cubic Laves phase TmIr2: theory against experiment

### Volume
| source | value | notes |
|---|---|---|
| DFT-r2SCAN | 17.42 Å³/atom | calculated |
| DFT-PBE | 17.79 Å³/atom | calculated |
| lab | 17.42 Å³/atom | diffraction |

### Lattice constant a
| source | value | notes |
|---|---|---|
| DFT-PBEsol | 7.458 Å | calculated |
| lab | 7.478 Å | MgCu2 type (C15) |